Calculated properties

r2SCAN, with independent particles run on Co2Ir (space group Cmcm) finished: film extinction coefficient at 365 nm = 3.62, refractive index n of the film at 365 nm = 2.22
DFT-r2SCAN run on Ag10Si4O13 (space group P-1) finished: calculated lowest direct bandgap = 0.73 eV
DFT-r2SCAN run on Ba2Fe2OS2F2 (space group No. 139) finished: shear elastic modulus = 39 GPa, Young modulus = 100 GPa
DFT-r2SCAN run on Ta2Co6B (space group Fm-3m), (211) surface finished: E_vac − EF = 4.66 eV
DFT-r2SCAN run on lithium cadmium borate (space group No. 2) finished: formation energy per atom = -2.15 eV atom⁻¹
DFT-r2SCAN run on moganite (silica) (remark: without LO-TO splitting) finished: top zone-centre optical mode = 1197 cm-1; vs experiment: SiO2 (rutile (stishovite), P42/mnm): highest zone-centre phonon = 967 cm⁻¹ (Raman scattering)
AMSET without the carriers' screening of phonons (r2SCAN's bands fitted to HSE06's, with spin-orbit coupling) run on strontium metavanadate (space group No. 62) finished: Fröhlich scattering fraction for electrons in the impurity-free crystal at 900 K = 98 %, AMSET peak σS² along the most favourable axis divided by σS² along the least favourable axis at equal n-type doping and 900 K = 148.5, AMSET-calculated best-axis power factor (PF) at 900 K, maximized over electron concentration = 4.5 μW/(cm K²), n-type electrical conductivity from AMSET at a carrier density of 10¹⁹ cm⁻³ and T = 900 K = 0.00 S/cm, electron drift mobility μ computed using AMSET at a carrier density of 10¹⁹ cm⁻³ and 900 K = 0.0 cm²/Vs
DFT-r2SCAN run on Ge(TeO3)2 (space group P21/c) finished: volume per atom = 15.3 Å^3/atom; vs experiment: volume = 14.81 Å³/atom (293 K, diffraction)
Boltzmann equation in PBEsol run on CaFe2O4-type strontium yttrium oxide, temperature: 300 finished: directionally averaged lattice thermal conductivity κl at room temperature from the phonon BTE with PBEsol force constants = 3.90 W/m-K, phonon thermal conductivity κph in the direction where it is lowest, from the Boltzmann equation with the PBEsol functional at room temperature = 2.62 W/m-K, ratio of highest to lowest directional lattice thermal conductivity at room temperature from the Boltzmann transport equation with PBEsol = 2.41, PBEsol-BTE average phonon linewidth normalized by frequency at room temperature = 2.70 %, interband tunnelling share of κ_lat at room temperature (Boltzmann equation, PBEsol functional) = 12.00 %; vs experiment: thermal conductivity = 7.6 W/(m K) (polycrystal, 99% dense, 300 K, laser flash with DSC heat capacity)
Boltzmann equation in the hybrid HSE06+D3 run on YBiTe3 (space group No. 160), temperature: 300 finished: average lattice thermal conductivity at room temperature from the Boltzmann transport equation (HSE06) = 2.85 W/m-K, lattice thermal conductivity along the least conductive direction at room temperature (BTE, HSE06) = 1.801 W/m-K, ratio of maximum to minimum directional lattice thermal conductivity at room temperature from the Boltzmann transport equation with HSE06 = 1.87, avg. phonon linewidth/frequency (300 K, BTE, HSE06) = 1.12 %, HSE06 BTE fraction of phonon thermal conductivity arising from intermode tunneling at room temperature = 1.81 %
HSE06 with independent particles, at long wavelengths run on MgCrO4 (space group Cmcm) finished: static birefringence Δn (HSE06, IPA) = 0.028, n(0) (HSE06, IPA) = 2.05
r2SCAN+DMFT at 600 K with a fixed double counting run on Cr3MnAl2 (space group No. 99) finished: change in resistivity ρ on lowering the assumed scattering rate from Γ to Γ/10 = 64 %